Computed values

At the MACE-MPA-0 (machine-learned potential) level, cubic BaGaO$_3$ in Pm$\bar{3}$m shows a cell volume per atom of 13.3 A^3/atom.

According to PBEsol, hexagonal potassium lutetium sulfide in P6$_3$/mmc has a cell volume per atom of 23.9 A^3/atom. Measurements on KLuS2 (R-3m) find a volume of 24.61 Å³/atom (301 K, diffraction).

According to r²SCAN+D3(BJ), TaSn3Se8 in P-3m1 has a cell volume per atom of 25.2 A^3/atom.

At the LDA level, α-silver gallium oxide in R$\bar{3}$m (uniaxially strained by +0.8% along [0001]) shows a cell volume per atom of 11.6 A^3/atom. Measurements on unstrained AgGaO2 (Pna21) find a volume of 13.59 Å³/atom (293 K, diffraction).

At the PET-MAD-S 1.6 (machine-learned potential) level, tetragonal HgInGa$_4$Te$_8$ in P$\bar{4}$2m shows a cell volume per atom of 32.9 A^3/atom.

According to MACE-MPA-0 (machine-learned potential), Fe$_2$AlB$_2$ MAB phase has a cell volume per atom of 8.6 A^3/atom. Experimentally, it has a volume of 9.28 Å³/atom (diffraction).

At the r2SCAN level, orthorhombic Sr$_2$IrPtGa$_4$ in Amm2 (-0.75% biaxial strain parallel to (001)) shows a cell volume per atom of 21.4 A^3/atom.

At the MACE-MPA-0 (machine-learned potential) level, tetragonal NbCo$_3$Ge$_2$ in P4/mmm shows a cell volume per atom of 12.8 A^3/atom.

According to PBEsol, orthorhombic AgCNSe in Pnnm (+1.2% biaxial strain parallel to (010)) has a cell volume per atom of 22.3 A^3/atom.

At the PET-OMAD-S (machine-learned potential) level, orthorhombic BiAsTe in Pnma shows a cell volume per atom of 28.3 A^3/atom.

At the rev-vdW-DF2 level, rhombohedral Ge$_3$Te$_4$ in R$\bar{3}$m shows a cell volume per atom of 27.7 A^3/atom.

According to PBEsol, tetragonal ordered In$_{0.8}$Ga$_{0.2}$N in I4/m (uniaxially strained by -0.8% along [100]) has a cell volume per atom of 11.9 A^3/atom.